Calculated properties

tungstenite (WS₂) (No. 194), two-dimensional structure, 4-layer slab / vdW-DF-cx / conduction band minimum below the vacuum level 4.18 eV [lab value: WS2 (R3m): electron affinity 3.62 eV (film, 1 layer, inverse photoemission with UPS)]
ReThB₄ (No. 65) / PET-MAD-S 1.6 (machine-learned potential) / V/N 10.9 A^3/atom
Hf3TaNb2N6 (P3m1), S substituting for N (site 1 of 6), 5.56% S / r2SCAN meta-GGA / DOS within ~0.4 eV of EF 0.300 states/eV per atom
SnGeSSe₃ (No. 8), two-dimensional structure, 4-layer slab / r²SCAN+D3(BJ) (remark: doubtful) / valence band maximum below the vacuum level 6.28 eV
MoRb₄Se₂S₂ (No. 35) / PET-OMat-S (machine-learned potential) / bulk modulus 11 GPa
SnCu₂Ag (No. 31) / r2SCAN meta-GGA (remark: doubtful: it includes the strain energy of another functional's geometry) / formation energy from the elements 0.10 eV/atom
TiO2 (P42/nmc) / PBEsol+U / V/N 9.7 A^3/atom [lab value: TiO2 (P42/mnm): volume 10.41 Å³/atom (diffraction)]
GaAl3PAs3 (Cm) / PBE+D3(BJ) / calculated direct band gap 1.416 eV
PdPtTe₄ (No. 14), V_Pd⁰, 24-atom supercell, elemental reference states / DFT (PBEsol) / formation energy 0.90 eV
L12 MnZn3 (Pm-3m), (111) surface, 8.8 Å film / DFT (PBEsol) (remark: not the ground state; doubtful: it includes the strain energy of another functional's geometry) / γ_surf 1.39 J m-2
CuAl5 (Cmmm) / DFT (PBE) / DOS within ~0.2 eV of EF 0.369 states/eV per atom
CuAl (P4/mmm) / PET-OMat-S (machine-learned potential) / V/N 13.3 A^3/atom [lab value: CuAl (C2/m): volume 14.03 Å³/atom (diffraction)]
GaAs, slab cut parallel to the (101̄0) plane, t ≈ 10 Å, outermost As atoms replaced with Sb / DFT (PBEsol) / valence band maximum below the vacuum level 4.16 eV
PbCaB₄C₄ (No. 97), Ca_Pb⁰, 40-atom supercell, elemental reference states / DFT (PBE) / formation energy -3.71 eV
SnKCsCl₆ (No. 216), (110) surface, thickness t = 14.9 Å / DFT (PBE) / valence band maximum below the vacuum level 7.23 eV
rock-salt ScSb (Fm-3m), (001) surface, 11.5 Å film / DFT-LDA / DOS within ~0.2 eV of EF 0.199 states/eV per atom
In2AlAs3 (P3m1), Ge substituting for Al, 1 in 4 / DFT (PBE) / a-axis length 4.294 Å / c-axis lattice parameter 10.44 Å / mean dopant–neighbour distance over the 4 closest atoms 2.610 Å / ΔV/V (per-atom volumes) 1.186 %
LiCaP (P31m), neutral P vacancy (next to 3 Ca and 6 Li), 27-atom cell / WC / total magnetization of the cell 1 μB / maximum site-projected spin moment 0.045 μB
β-Si₃N₄, (0001) surface, thickness t = 5.8 Å / AM05 / valence band maximum below the vacuum level 6.04 eV
Pt₃TeS₃Se₂ (No. 8), V_Se⁰ (site 2 of 2), 27 atoms per supercell / PBE+D3(BJ) / average displacement of first-nearest-neighbor atoms away from the defect site -0.036 Å / maximum host-atom displacement 0.092 Å
Ru2CoNiSi8 (C2/m) / DFT (PBE) / formation energy from the elements -0.37 eV/atom
GaSb, slab cut parallel to the (110) plane, t ≈ 9 Å, outermost Sb atoms replaced with P / PBEsol+D3 / conduction band minimum below the vacuum level 4.33 eV
GaAl5As6 (Cm) / DFT (PBE) / formation energy from the elements -0.45 eV/atom
SnGe₃TeSe₃ (No. 6) / rVV10 / V/N 27.1 A^3/atom